With PET-OMAD-S (machine-learned potential), we obtain for CuAuCdSnTe4 in I-4, no. 82 a formation enthalpy of -0.1 eV/atom.

Calculations on BaMgSiSn2 in I-4m2, no. 119 with r2SCAN yield a formation enthalpy of -0.3 eV/atom.

Calculations on V2Se in P4/nmm, no. 129 with SCAN+rVV10 yield a formation enthalpy of -0.5 eV/atom.

With LDA, we obtain for Ca2MgNAs in P4/mmm a formation enthalpy of -1.3 eV/atom.

With RPA@r2SCAN, we obtain for InHCl2 in R-3m a formation enthalpy of -0.7 eV/atom.

Calculations on La3YIn2Se3S3 in Cm with HSE06 yield a formation enthalpy of -1.7 eV/atom.

With PBEsol+SOC, we obtain for Pt7Ga in Fm-3m, no. 225 (remark: doubtful: it includes the strain energy of another functional's geometry) a formation enthalpy of -0.2 eV/atom.

Calculations on ordered Mg0.125Zn0.875S0.875Se0.125 in P3m1, no. 156 with optB88-vdW (remark: doubtful: it includes the strain energy of another functional's geometry) yield a formation enthalpy of -1.0 eV/atom.

Calculations on Rb4I3BrF4 in Amm2, no. 38 with AM05 (remark: doubtful: it includes the strain energy of another functional's geometry) yield a formation enthalpy of -1.8 eV/atom.

With r2SCAN, we obtain for Mo2Zn2C in P63/mmc a formation enthalpy of 0.1 eV/atom.

With MS-B86bl, we obtain for W2V2CN3 in Pm, no. 6 (remark: doubtful: it includes the strain energy of another functional's geometry) a formation enthalpy of -0.3 eV/atom.

With PBEsol, we obtain for KAgRbIrH6 in F-43m, no. 216 a formation enthalpy of -0.1 eV/atom.

With r2SCAN, we obtain for Zr4GaO2S in P-6m2, no. 187 a formation enthalpy of -1.8 eV/atom.

Calculations on ordered BiSBr0.5I0.25Cl0.25 in Fmm2, no. 42 with r2SCAN+D3(BJ) yield a formation enthalpy of -0.7 eV/atom.

Calculations on YPd2Ga in Fm-3m with r2SCAN yield a formation enthalpy of -0.8 eV/atom.

With r2SCAN, we obtain for Ag2PbZrS2Se2 in C2 a formation enthalpy of -0.7 eV/atom.

Calculations on Ga7P2As3Sb2 in R3m, no. 160 with LDA (remark: doubtful: it includes the strain energy of another functional's geometry) yield a formation enthalpy of -0.3 eV/atom.

With vdW-DF2, we obtain for AuCdI3 in C2/m, no. 12 a formation enthalpy of -0.6 eV/atom.

Calculations on Cs2Na2OIBr in I4mm, no. 107 with rSCAN (remark: doubtful: it includes the strain energy of another functional's geometry) yield a formation enthalpy of -1.6 eV/atom.

Calculations on Li2CdIn in F-43m, no. 216 with rSCAN yield a formation enthalpy of -0.3 eV/atom.

With PBEsol, we obtain for LaCo2SiAs in I4mm a formation enthalpy of -0.8 eV/atom.

With PBEsol, we obtain for SrCaCd in P4/nmm, no. 129 a formation enthalpy of -0.2 eV/atom.

Calculations on In4Ni4Bi3Sb in P-43m, no. 215 with SOGGA yield a formation enthalpy of -0.1 eV/atom.

Calculations on Pt3Al in Pm-3m with PET-MAD-S 1.6 (machine-learned potential) yield a formation enthalpy of -0.7 eV/atom. In the lab, Pt3Al (P4/mbm) shows a formation enthalpy of -280 kJ/mol (quoted from the de Boer 1988 and Pretorius 1991 compilations).

With PBEsol, we obtain for TaTiRu10 in Imm2, no. 44 a formation enthalpy of -0.1 eV/atom.

Calculations on Sb2O5 in C2/c with r2SCAN+D3(BJ)-ATM yield a formation enthalpy of -1.5 eV/atom. In experiments on Sb2O5 (C2/c), the formation enthalpy is -232 kcal/mol, or -1.44 eV/atom (298 K).

With HSE06, we obtain for tetragonal zircon bismuth vanadate in I4_1/amd, no. 141 (remark: doubtful: it includes the strain energy of another functional's geometry) a formation enthalpy of -2.0 eV/atom.

Calculations on Pb3Ge5 in Pmm2 with r2SCAN yield a formation enthalpy of 0.2 eV/atom.

Calculations on Cu2ZrBi2 in P-3m1, no. 164 with HSE06 yield a formation enthalpy of -0.2 eV/atom.

Calculations on ZrSi4C2Ge3 in Imm2, no. 44 with MACE-MPA-0 (machine-learned potential) yield a formation enthalpy of 0.1 eV/atom.

With LDA, we obtain for CaIrZn in Imma, no. 74 a formation enthalpy of -0.5 eV/atom.

Calculations on ordered Cd0.5Hg0.25Zn0.25Se0.25S0.75 in Pmm2, no. 25 with optB88-vdW (remark: doubtful: it includes the strain energy of another functional's geometry) yield a formation enthalpy of -0.6 eV/atom.